First-principles data

Calculations on H6LuRh (R-3m) with mTASK yield a directional harmonic mean hole mass ⟨1/mh*⟩⁻¹ of 0.308 m₀.
In the lab, Se2Si (Ibam) shows a volume of 28.28 Å³/atom (diffraction). With r2SCAN-L, we obtain for Se2Si (C2221) a cell volume per atom of 28.6 Å3/atom.
Calculations on AlAsB2P2 (I-4m2) with PBEsol yield a cell volume per atom of 15.0 Å3/atom.
With optPBE-vdW, we obtain for CSiSn2 (P3m1) (remark: doubtful) a DOS within ~0.2 eV of EF of 0.442 states/eV per atom.
Calculations on NbRuTa2 (P4/mmm) with LDA yield a DOS within ~0.2 eV of EF of 0.503 states/eV per atom and a Fermi velocity averaged over the Fermi surface of 5.704 10⁵ m/s.
Calculations on Cu2MgSnTe4 (P-42m) with PET-OMat-S (machine-learned potential) yield an elastic constant C44 of 22.19 GPa, a ν_VRH of 0.327, a polycrystalline longitudinal elastic wave velocity vl of 3.479 km s⁻¹, an aggregate shear-wave velocity VS of 1.764 km s⁻¹ and a Debye temperature ΘD from the average sound velocity of 188.1 K.
With LDA, we obtain for F6GeLi2 (P-31m) (remark: doubtful: it includes the strain energy of another functional's geometry) a formation energy from the elements of -2.95 eV per atom.
Calculations on Cr2PdNi3P3 (Amm2) with PBEsol yield a net spin moment of 0.33 μ_B/atom.
With optB88-vdW, we obtain for As2BaZr (P63/mmc) (remark: without LO-TO splitting) a highest optical phonon frequency at Γ of 215 1/cm.
With r2SCAN, we obtain for AgAl4Cu3 (Cmmm) a cell volume per atom of 13.9 Å3/atom.
With HSE06, we obtain for ordered In2As0.5P0.5Bi (I-4) ((001) in-plane biaxial strain of +0.75%) a strain energy Es of 0.504 meV per atom and an average of the two in-plane principal stresses (tension taken as positive) of 0.351 GPa.
In experiments on ZrPtSi (Pnma), the volume is 16.17 Å³/atom (295 K, diffraction). With PBEsol, we obtain for ZrPtSi (Pnma) a cell volume per atom of 16.1 Å3/atom.
With PBEsol, we obtain for AlCu2Rh (P4/mmm) an aggregate shear-wave velocity VS of 3.055 km s⁻¹ and a Debye temperature ΘD from the average sound velocity of 439.5 K.
With r2SCAN, we obtain for B2Mo2W (P4/mbm) a ρph(300 K) in the ab plane of 20.36 μΩ-cm, a c-axis electron-phonon resistivity at 300 K of 28.93 μΩ-cm, a λ of 0.743 and an electron mean free path (EMFP) at 300 K of 4.294 nm.
With mBEEF, we obtain for Rh2W (Cmcm) a DOS within ~0.2 eV of EF of 0.600 states/eV per atom.
With r2SCAN, we obtain for C6Mo3Si2Ti (P3m1) (uniaxial strain ε = +1.5% along [0001]) a unit-cell edge length a of 3.145 Å, a unit-cell parameter c of 16.90 Å, a ρ_calc of 5.321 g cm⁻³, an average nearest-neighbour interatomic distance of 1.961 Å, a shortest center-to-vertex distance in the Ti coordination polyhedron of 1.982 Å and a maximum distance from Ti to its first-shell neighbors of 2.160 Å.
With HSE06, we obtain for In2Al2P3Sb (Cm) a formation energy from the elements of -0.42 eV per atom.
Calculations on Al4As2NP (P3m1) with HSE06 yield an aggregate shear-wave velocity VS of 3.167 km s⁻¹ and a Debye temperature ΘD from the average sound velocity of 397.6 K.
Measurements on unstrained Al4C3 (R-3m) find a volume of 11.42 Å³/atom (diffraction). Calculations on rhombohedral Al4C3 ((10-10) in-plane biaxial strain of -2%) with PET-OMAD-S (machine-learned potential) yield a cell volume per atom of 11.2 Å3/atom.
Calculations on Pt3Cu (I4/mmm) with HSE06 (remark: doubtful) yield a Fermi velocity averaged over the Fermi surface of 3.339 10⁵ m/s.
With HSE06, we obtain for ordered Ga0.5Al0.5N (Pmc21) ((001) in-plane biaxial strain of -2%) a calculated band gap of 4.56 eV.
Calculations on Co3GePdSi3 (R3) with PBEsol yield a cell volume per atom of 11.7 Å3/atom.
Calculations on CdNaP (P-6m2) with LDA yield a DOS within ~0.2 eV of EF of 0.046 states/eV per atom.
Calculations on GeSb2Se2Te2 (R-3m) with HSE06 (remark: without LO-TO splitting) yield a highest optical phonon frequency at Γ of 186 1/cm.